First-principles data

## GeSeS (Pmmn), 4 + 4 superlattice
r²SCAN+D3(BJ) results
V/N: 23.8 Å^3/atom

## GeSiY (P6/mmm), (2+2) SL
HSE12s results
calculated E_g: 0.00 eV

## tetragonal barium molybdate
SevenNet-l3i5 (machine-learned potential) results
V/N: 17.6 Å^3/atom
observed: volume = 16.67 Å³/atom (298 K, diffraction)

## zirconium digermanide (ZrGe2) (Fddd)
DFT-LDA results
electronic DOS in a window of about ±0.4 eV centered on the Fermi energy: 0.367 states/eV per atom

## AgHf2N (P6_3/mmc)
r²SCAN+SOC results
V/N: 16.0 Å^3/atom

## HfTiV6 (P4mm), (1+1) SL
PET-MAD-S 1.6 (machine-learned potential) results
θ_D from elastic constants: 241.7 K

## CoCu2Ni2 (I4mm)
DFT (PBEsol) results
ρ: 9.384 g/cc
⟨d_NN⟩: 2.443 Å
lattice parameter a: 2.467 Å
cell parameter along the c axis: 17.64 Å
average bond length from Cu to its 12 closest atoms: 2.489 Å

## Ni2Rh4TaW (Amm2), (3+3) SL
HSE06 hybrid DFT results
formation enthalpy: -0.41 eV atom⁻¹

## CaPt4Sb4Sr (P4mm), (1+1) SL
r2SCAN meta-GGA results
V/N: 23.1 Å^3/atom

## beta-dichromium nitride (P-31m)
DFT-LDA results
electronic DOS in a window of about ±0.4 eV centered on the Fermi energy: 1.018 states/eV per atom

## Cu2Ti (P6/mmm)
SCAN+rVV10 results
remark: doubtful: the cell isn't fully relaxed
electronic DOS in a window of about ±0.4 eV centered on the Fermi energy: 0.646 states/eV per atom

## BaO2Sr (P-6m2), (1+1) SL
B1WC results
calculated E_g: 4.00 eV

## Ag4Au2InSn (P3m1), (1+1) SL
r2SCAN meta-GGA results
formation enthalpy: 0.05 eV atom⁻¹

## CoRu (Pmma)
MS-PBEl results
net magnetization: 0.52 μ_B/atom

## Y4AgAuMg2 (P4/mmm), 1 + 1 superlattice
r2SCAN meta-GGA results
formation enthalpy: -0.33 eV atom⁻¹

## Co2CuRu3 (P3m1)
HSE06 hybrid DFT results
calculated E_g: 0.00 eV

## S2SnZn, 2D form, bilayer, one layer rotated by 180°, S at the hollow site
r2SCAN meta-GGA results
electronic DOS in a window of about ±0.2 eV centered on the Fermi energy: 0.253 states/eV per atom

## 3R-molybdenum diselenide
rev-vdW-DF2 results
V/N: 20.5 Å^3/atom

## CMgMoTi (P6_3mc)
r2SCAN meta-GGA results
formation enthalpy: -0.34 eV atom⁻¹

## Au2Ti (Cmcm)
mBEEF results
electronic DOS in a window of about ±0.4 eV centered on the Fermi energy: 0.636 states/eV per atom
near-E_F spin polarization: 16.30 %
largest on-site spin moment: 0.843 Bohr magnetons

## RhSn2 (Cmce)
optPBE-vdW results
electronic DOS in a window of about ±0.4 eV centered on the Fermi energy: 0.377 states/eV per atom

## Zr2MnZn (P4/mmm)
AM05 results
V/N: 16.8 Å^3/atom

## Gd2MoO2 (I4/mmm)
r2SCAN meta-GGA results
net magnetization: 3.60 μ_B/atom

## W3Sn (Pm-3n)
PET-OMAD-S (machine-learned potential) results
V/N: 16.5 Å^3/atom